ZrSnS4, 2D slab | MS2 | ionization potential: 6.93 eV
MoGeSi (Fdd2), (010) surface, 8.8 Å film | r2SCAN meta-GGA | work function: 4.33 eV
Zn4S2SeTe (Cm), (010) slab, thickness t = 4.0 Å | DFT (PBE) | mean distance to the nearest neighbour: 2.333 Å | distance between the film's outermost nuclei: 3.208 Å | shortest distance between two atoms: 2.270 Å
InAl2P2As (P3m1), Se substituting for P (next to 1 Al and 3 In), 1 in 8 | DFT (PBEsol) | theoretical widest gap near the Fermi level: 1.075 eV | theoretical gap between filled and empty levels: 0.000 eV
MnIrGe2 (P6/mmm) | DFT (PBEsol) | volume: 15.8 Å³ per atom
rock-salt NaBr (Fm-3m), (110) surface, 8.5 Å film | HSE06 hybrid DFT | theoretical smallest direct gap: 4.818 eV [measured: bulk NaBr (Fm-3m): band gap 7.1 eV]
La2AuAgAl6 (P4mm) | PET-OMat-S (machine-learned potential) | volume: 21.2 Å³ per atom
GeCN2O (Cc) | PBE+D3(BJ) (remark: doubtful) | hole mass (harmonic mean over directions): 2.215 m_e
YSi2 (P6/mmm) | DFT (PBE) (remark: doubtful: it includes the strain energy of another functional's geometry) | energy of formation: -0.53 eV per atom
ordered Sn0.5Si0.5O2 (C222_1) | DFT (PBEsol) | shear modulus (Hill average): 15.81 GPa | Young's modulus (Hill average): 30.52 GPa
W2MoGe3Si3 (Cm) | PET-MAD-S 1.6 (machine-learned potential) | volume: 14.2 Å³ per atom
In2AlSb3 (I-4m2), Co substituting for Al, 1 in 5 | DFT (PBE) | net spin moment of the cell: 1.998 μB | largest spin moment on one atom: 1.574 μB
YSc4N5 (I4/m) | DFT-LDA (remark: doubtful: it includes the strain energy of another functional's geometry) | energy of formation: -2.31 eV per atom
Ni3Pd (Pmmn), (100) slab, thickness t = 6.3 Å | DFT (PBE) | net moment: 0.63 μB per atom
MgZnO2 (P-4m2), neutral Zn vacancy, 32-atom cell, from the pure elements | PBE+D2 (remark: doubtful: it includes the strain energy of another functional's geometry) | defect formation energy: 6.25 eV
NbRu2Al (Fm-3m), neutral Nb-on-Ru antisite, 32-atom cell | SCAN | density of states within about 0.4 eV of the Fermi level: 0.317 states/eV per atom